orthorhombic iron orthovanadate (space group Cmmm, orthorhombic) | PBEsol+U | density of states within about 0.2 eV of the Fermi energy: 0.088 states/eV per atom | DOS spin polarization near E_F: 68.24 % | largest on-site spin moment: 4.096 Bohr magnetons [experimental value: FeVO4 (P-1): ordered moment = 4.51 μB (for Fe, the largest of three sites, along the ellipse's major axis, at 2 K, by neutron diffraction)]